DFT-r2SCAN gives the (011) surface of AgMnSnS4 (Imma) (ending in half a plane of Sn over Ag) an outer atoms move out from slab middle (Sn) of 0.02 Å.
DFT-HSE06 predicts that the (001) surface of C12H8Cl2N4Ni (P21/c) (ending in N over C, from the bulk band edges) has an ionization energy of 7.8 eV.
r²SCAN with HSE06 band edges gives Ga on Ge's site in K2Ge(IO3)6 (R-3) a unpaired electrons (charge +3) of 2, a unpaired electrons (charge 0) of 1 and a unpaired electrons (charge -1) of 0.00.
r²SCAN+rVV10 predicts that a (001)-oriented surface of ordered Bi2Te2.5Se0.5 (C2/m, no. 12) (terminated by a half layer of Te, with Te and Bi beneath) has a surface energy of 0.3 J/m2.
DFT-r2SCAN predicts that a (001)-oriented surface of Al4Fe5Si (P4/mmm, no. 123) (Al-terminated, with Fe, Al, Fe, Al and Fe beneath and, on the other side, Fe-terminated, with Al and Fe beneath) has a mean surface energy of 2.63 J/m² and a mean tensile surface stress averaged over directions of 1.6 N/m.
r²SCAN with HSE06 band edges predicts that C on Bi's site in DyPdBi (F-43m) (in the growth that favours it most) has a formation energy with Fermi level in mid gap of 4.32 eV.
When ReSeS (alloy, P-1) is measured, the optical gap is 1.39 eV (exciton peak in optical absorption). r²SCAN+rVV10 predicts that ReSeS (rhenium sulfide selenide) (P-1, no. 2) has a calculated band gap of 1.1 eV.
r²SCAN with HSE06 band edges gives a native vanadium interstitial in BiVO4 (bismuth orthovanadate) (Pbcn, no. 60) (remark: further charges may be stable) an emission width at 300 K (hole capture at charge +3) of 0.61 eV.
DFT-r2SCAN gives a (112)-oriented surface of HgAg2GeS4 (I-42m, no. 121) (S-terminated, with Ag2HgGe beneath, from the bulk band edges) an ionization energy of 6.8 eV.
DFT-r2SCAN predicts that the (103) surface of Ag4Cu3F10 (I4/mmm) (ending in Ag over F) has a work function of 5.5 eV.
r²SCAN with HSE06 band edges gives the P vacancy in Al2Sr3P4 (C2/c, no. 15) (8f (0.16, 0.08, 0.58), growth conditions giving the lowest defect formation energy) a formation energy with Fermi level in mid gap of 1.29 eV.
DFT-r2SCAN predicts that a (010)-oriented surface of Ag3SrBa (Cmcm, no. 63) (Sr-terminated, with Ag beneath) has an outer atoms move out from slab middle (Sr) of 0.00 Å.
DFT-r2SCAN gives a (014)-oriented surface of PtSi3P2 (P1, no. 1) (terminated by PtSi2.5P1.5 (out of PtSi3P2), with PtSi3P2 beneath, from the bulk band edges) an electron affinity of 4.3 eV.
DFT-r2SCAN gives the (10-10) surface of Ti5Si3C (P63/mcm) (ending in Si over Ti) an outer atoms move out from slab middle (Si) of -0.04 Å.
r²SCAN+rVV10 gives the (010) surface of C12H16CuN4O4 (P21/c) (ending in half a plane of H over H, H, H, O, CO, C, C2H3, C, N, CuC2H2N2, N, C, C2H3, C, CO, O, H, H, H, 2 H and H) a calculated gap at face of 1.02 eV.
r²SCAN+rVV10 with HSE06 band edges predicts that a S antisite on the W site in rhombohedral tungsten disulphide (in the growth limit that most favours this defect) has a formation energy with Fermi level in mid gap of 3.22 eV.
r²SCAN with HSE06 band edges gives a Ca substitutional on Dy in hexagonal dysprosium(III) oxide a unpaired electrons outside 4f shells (charge +1) of 0.00, a unpaired electrons outside 4f shells (charge 0) of 1 and a unpaired electrons outside 4f shells (charge -1) of 0.00.
DFT-r2SCAN predicts that a (001)-oriented surface of PdMg11Y (C2/m, no. 12) (YMg2-terminated, with 2 Mg beneath) has a work function of 3.5 eV.
DFT-r2SCAN gives a dilute O substitutional on B in orthorhombic ruthenium diboride (remark: with a chemical potential of -0.09 eV for the replaced atom) a heat of solution from its element of 0.71 eV.
DFT-HSE06 predicts that a (110)-oriented surface of ordered Mg0.25Hg0.75S (P-43m, no. 215) (MgHgS2-terminated, with Hg2S2 beneath, from the bulk band edges) has an ionization energy of 6.3 eV.
DFT-r2SCAN predicts that a (001)-oriented surface of WGd2O6 (P212121, no. 19) (O-terminated, with O, O and W beneath, from the bulk band edges) has an electron affinity of 4.1 eV.
DFT-HSE06 gives the (11-1) surface of Cu2SiTe3 (Cc) (ending in 2 Te over CuSi, from the bulk band edges) an electron affinity of 4.0 eV.
r²SCAN with HSE06 band edges gives a Be substitutional on Ge in zinc-blende Ge0.5Si0.5 (F-43m, no. 216) (in the growth limit that most favours this defect) (remark: further charges may be stable) a formation energy with Fermi level in mid gap of 1.37 eV.
DFT-HSE06 predicts that As diffusing interstitially in ZnSe (zinc(II) selenide) (1- charge state) (remark: In r2SCAN, at the highest saddle, a mostly filled level lies 0.18 eV above the host's conduction edge, so with that method's gap the defect may not hold this charge there; this method missed its lab check) has a migration barrier (in all three dimensions) of 0.81 eV.
r²SCAN+rVV10 predicts that a (11-1)-oriented surface of KOH·4H2O (P21/c, no. 14) (terminated by a half layer of O2H2, with 2 H beneath) has a filled surface states above valence top of 0.67 eV and a tensile surface stress averaged over directions of 0.5 N/m.
r²SCAN+rVV10 with HSE06 band edges predicts that a Li substitutional on Hg in ordered Hg0.25Cd0.75Cl2 (R-3m, no. 166) (remark: further charges may be stable) has an emission width at 300 K (electron capture at charge 0) of 0.69 eV.
DFT-HSE06 predicts that the B-N pair (B(Ga)–N(As)) in GaAs (gallium(III) arsenide) has a binding energy (positive if they attract) (B_Ga(0) + N_As(0) → B_Ga–N_As(0)) of -0.63 eV.
DFT-r2SCAN gives the neutral Cu vacancy in Sn2CuZr (P4/nmm, no. 129) (Cu-rich) a unrelaxed formation energy of 0.68 eV and a change of net moment of 0.0 μB.
DFT-r2SCAN predicts that a (100)-oriented surface of Co2Y3 (Pnnm, no. 58) (Y-terminated, with Co beneath) has a moment within spheres of topmost atoms (Co) of 1.26 μB.
DFT-r2SCAN predicts that Al3Zr4C6 (P63/mmc, no. 194) has a volume of 12 Å³/atom.
r²SCAN with HSE06 band edges predicts that the Ca vacancy in CaO (calcia) has a transition level above valence band (-1/-2) of 1.44 eV and a transition level below conduction band (-1/-2) of 3.88 eV.
r²SCAN+rVV10 with HSE06 band edges predicts that Sn on Bi's site in rhombohedral Bi2Te3 (R-3m) (in the growth that favours it most) (remark: further charges may be stable) has a formation energy with Fermi level in mid gap of 0.04 eV.